First-principles data

Crystal & Space group & Case & Functional & Result & experimental value \\
\hline
InCs$_{2}$H$_{5}$ & P4/mmm & +2% uniaxial strain along [110], other dimensions held & PBEsol & harmonic mean of the directional hole effective masses 0.690 m0; energy difference ΔE with respect to the unstrained lattice 0.259 meV/atom; stress along the uniaxial loading direction (positive for tension) 0.447 GPa & - \\
Sn6Al2PN & C2/m & - & PBEsol & ΔE$_{f}$ 0.21 eV/atom & - \\
SiSe$_{2}$ & P2$_{1}$/c & - & TASK & calculated band gap 3.40 eV & SiSe2 (phase not stated): band gap 2.4 eV \\
CaPt$_{2}$GaPb & P4/nmm, no. 129 & -2.4% equibiaxial strain in (001), other strain components zero & r2SCAN & average DOS within approximately ±0.2 eV of the Fermi level 0.440 states/eV per atom; mean in-plane stress σ$_{∥}$ (positive = tensile) -5.118 GPa & - \\
RbHgBr3 & Pm-3m & - & optB86b-vdW & average DOS within approximately ±0.2 eV of the Fermi level 0.181 states/eV per atom & - \\
Sc$_{3}$LaO$_{6}$ & Imm2 & +1% biaxial strain in the (010) plane, other dimensions held & PBEsol & m$_{e}$* 1.69 m0 & - \\
LaBa$_{2}$SbO$_{6}$ & R$\bar{3}$ & -1% biaxial strain in the (0001) plane & PBEsol & low-frequency dielectric constant 24.5 & unstrained LaBa2SbO6 (R-3): static permittivity 15.8 (polycrystal, resonant modes of a filled microwave cavity) \\
β′-MoO$_{3}$ & - & - & HSE06 & calculated band gap 2.45 eV & MoO3 (Pnma): band gap 2.9 eV (direct) \\